DD-r2SCANH run on C9H11NO3 (space group P1) finished: theoretical smallest valence-to-conduction band gap at the same k-point = 6.376 eV
r2SCAN run on Rh4AuMg3 (space group Cmmm) finished: DOS within ~0.4 eV of E_F = 0.826 states/eV per atom, relative energy vs. P4/mmm ordering = 0.324 meV per atom
r2SCAN run on ZnSe (space group R3m) finished: cell volume per atom = 22.7 Å3/atom; vs lab value: ZnSe (F-43m): volume 22.55 Å³/atom (diffraction)
PBEsol run on Be4FeSi (space group F-43m) finished: theoretical smallest valence-to-conduction band gap at the same k-point = 0.877 eV
mBEEF run on epsilon-TaN (space group P-62m), +3.6% shear strain between [1-100] and [11-20] finished: DOS within ~0.2 eV of E_F = 0.098 states/eV per atom
r2SCAN run on PtPdNi2 (space group R-3m), spins ferromagnetic finished: cell volume per atom = 13.2 Å3/atom
r2SCAN run on β-Al2TiO5 (space group Cmcm), -1% uniaxial strain along [001] finished: longest O–neighbour distance in the first coordination sphere = 2.122 Å, ⟨ε_⊥⟩ = 0.254 %
PBEsol run on VPt3 (space group Pm-3m) finished: Debye temperature derived from elastic moduli = 355.8 K
r2SCAN run on BaCu2P2 (space group P4/nmm) finished: DOS within ~0.2 eV of E_F = 0.382 states/eV per atom
OFR2 run on BeFe2Si (space group Fm-3m) finished: total magnetic moment per atom = 0.28 μB/atom
WC run on HgO (space group Pm-3m), on the lattice of CdO finished: DOS within ~0.2 eV of E_F = 0.459 states/eV per atom, ⟨v_F⟩ = 2.030 10⁵ m/s
r2SCAN run on MnIr3Ga4 (space group Im-3m) (remark: not the ground state) finished: E_form = -0.33 eV per atom
HSE06 run on moganite (SiO2), +0.8% biaxial strain in the (010) plane finished: theoretical smallest valence-to-conduction band gap at the same k-point = 7.920 eV; vs lab value: unstrained SiO2 (P42/mnm): optical gap 8.75 eV (single crystal, 290 K, optical absorption threshold)
PET-OMat-S (machine-learned potential) run on MgCdHg2Te4 (space group P3m1) finished: E_form = -0.41 eV per atom
PET-OMat-S+D3(BJ) (machine-learned potential) run on Cd3MgS2Te2 (space group Pmm2), +0.8% biaxial strain in the (100) plane finished: strain energy = 0.806 meV per atom, mean in-plane stress (negative in compression) = 0.555 GPa
TASK run on Nb2Ti3Cu4 (space group P-3m1) finished: DOS within ~0.2 eV of E_F = 1.181 states/eV per atom
rMS-RPBEl run on VSeS (space group R-3m) (remark: doubtful: a missing or small moment may come from starting with too little spin, or none) finished: DOS within ~0.2 eV of E_F = 0.786 states/eV per atom
Stillinger-Weber (force field) run on HgZn4Te5 (space group R3m), +1% uniaxial strain along [0001] finished: strain energy = 0.510 meV per atom, uniaxial normal stress (compression negative) = 0.564 GPa
PET-MAD-S 1.6 (machine-learned potential) run on YTaGe (space group P4/nmm) finished: cell volume per atom = 21.3 Å3/atom
HSE06+D3(BJ) run on CIN (space group Pmmn) finished: theoretical smallest valence-to-conduction band gap at the same k-point = 4.928 eV
SCAN run on TiPdGe (space group P-6m2) (remark: doubtful: it includes the strain energy of another functional's geometry) finished: total-energy difference E − E_Pnma = 67.61 meV per atom
OFR2 run on MgY2Ag (space group P4/mmm) finished: DOS within ~0.2 eV of E_F = 0.968 states/eV per atom, ⟨v_F⟩ = 2.724 10⁵ m/s
r2SCAN run on Au2InSn (space group R3m) (remark: doubtful) finished: DOS within ~0.4 eV of E_F = 0.361 states/eV per atom
PBEsol run on Zn2Hg3SSe4 (space group R3m) finished: E_form = -0.35 eV per atom
r2SCAN+D3(BJ) run on AgNCO (space group P21/m), at 3 GPa finished: electron band mass = 1.49 m_e
RPA@r2SCAN run on AuSi (space group P63/mmc) finished: E_form = 0.30 eV per atom
LDA run on InN, +2.25% biaxial strain in the (0001) plane, other dimensions held finished: lowest optical-branch frequency at the BZ center (negative for an imaginary mode) = 88.96 cm^-1
MACE-MPA-0 (machine-learned potential) run on NiCu3Ru5 (space group Imm2), +0.5% biaxial strain in the (001) plane finished: strain energy = 0.812 meV per atom, mean in-plane stress (negative in compression) = 1.990 GPa
HSE06 run on Lu2SbO2 (space group I4/mmm) finished: DOS within ~0.2 eV of E_F = 0.094 states/eV per atom
PBEsol run on RhPd3 (space group Pmmn) (remark: doubtful) finished: total magnetic moment per atom = 0.51 μB/atom
r2SCAN run on Ag2HgSiSeTe3 (space group Cm), Cm order with 50% unlike pairs finished: E_form = -0.09 eV per atom
optB88-vdW run on Y4FeRuCo2 (space group Pm) finished: total magnetic moment per atom = 0.23 μB/atom